RuNiCuAl2 (I4mm), +2.4% uniaxial strain along [110], other dimensions held by DFT-HSE06 -> DOS within ~0.2 eV of EF 0.282 states/eV per atom
BeZn3Te4 (P-4m2), +2.4% biaxial strain in the (100) plane by DFT-r2SCAN -> elastic strain energy 10.08 meV/atom, direction-averaged in-plane stress σip (positive for tension) 2.426 GPa
tetragonal Co2HfSi2 (No. 139) by DFT-r2SCAN -> a 3.699 Å, c-axis lattice parameter 9.548 Å, crystallographic density Dx 8.960 g/cm^3, mean nearest-neighbour (NN) spacing 2.347 Å
tetragonal MgZnSi2P4 (No. 82) by N12 -> average electron effective mass 0.35 m₀
tetragonal NaCd2InS4 (No. 121) by DFT-r2SCAN -> formation energy from the elements -0.95 eV per atom
wurtzite ZnTe (P63mc), +3% biaxial strain in the (11-20) plane, other dimensions held by PBEsol+D3(BJ) -> wavenumber of the lowest-lying optical phonon at the Brillouin zone centre (negative if imaginary) 39.65 cm^-1
delafossite AgAlO2 (R-3m) by PET-MAD-S 1.6 (machine-learned potential) -> V/N 11.0 Å3/atom; vs measured: AgAlO2 (P63/mmc): volume = 11.09 Å³/atom (diffraction)
cubic MgAgNiAl (No. 216) by DFT-HSE06 -> bulk modulus B 104 GPa